First-principles data

[r2SCAN+rVV10] C4H6N2O4 in P-1: cell volume per atom = 8.6 Å³ per atom [experiment: volume 9.08 Å³/atom (150 K, diffraction)]
[r2SCAN+rVV10] RbPo in Pbam: mean Bader charge on rubidium atoms = 0.75 e, mean Bader charge on polonium atoms = -0.75 e
[r2SCAN+rVV10] MgHg4S5 in P3m1: elastic tensor component C11 = 80.9 GPa, elastic tensor component C12 = 54.0 GPa, elastic tensor component C13 = 46.9 GPa, elastic tensor component C33 = 93.4 GPa, elastic tensor component C44 = 12.0 GPa, elastic tensor component C14 = 0.0 GPa
[r2SCAN] Al3Ag4Mg in C2/m: reflectance at 450 nm = 70 %, reflectance at 550 nm = 67 %, reflectance at 633 nm = 66 %, reflectance at 650 nm = 65 %
[r2SCAN] Pu2TlO2 in I4/mmm: magnitude of the Pu spin magnetic moment with spin-orbit coupling = 4.05 Bohr magnetons
[r2SCAN+rVV10 shifted to the HSE06 gap] C8H20Br4N2Pb in P21/c: threshold energy for direct absorption of 1 per micrometer = 3.24 eV, computed excess of the optical onset over the energy gap = 0.00 eV, threshold energy for direct absorption of 10 per micrometer = 3.99 eV, direct contribution to the absorption coefficient at 589 nm = 0.00 per μm, ideal PCE at 0.5 μm absorber thickness (direct transitions only) = 2.6 %
[r2SCAN shifted to the HSE06 gap] Nb2Ga2Cu3CaO12 in Pn-3: long-wavelength refractive index = 2.17, ε_inf = 4.72, real part of the complex refractive index at 589 nm = 2.24, Vd = 24, threshold energy for direct absorption of 1 per micrometer = 3.63 eV, computed excess of the optical onset over the energy gap = 0.01 eV
[r2SCAN] Zn3Au2Ag in Cmmm: modulus of rigidity = 23.2 GPa, elastic modulus (E) = 65.5 GPa, Poisson's ratio ν = 0.41, crystallographic density Dx = 12.4 g/cm^3, inverse volume compressibility = 123 GPa, universal anisotropy index (5G_V/GR + KV/KR − 6) = 11
[r2SCAN] Pt12Ga3Ge in P4/mmm: reflectance at 450 nm = 64 %, reflectance at 550 nm = 64 %, reflectance at 633 nm = 62 %, reflectance at 650 nm = 62 %
[r2SCAN+U] CrPO4 in P-1: magnetic moment = 0.00 μB/atom
[HSE06] SnZnLi2S4 in Pc: computed min. direct gap = 3.37 eV, computed Eg (with SOC) = 3.35 eV, computed smallest same-k valence-to-conduction gap with SOC = 3.35 eV [experiment: band gap 2.87 eV (powder, diffuse reflectance)]
[r2SCAN+rVV10] NpRhKSe3 in P21/m: magnetic moment = 0.00 μB/atom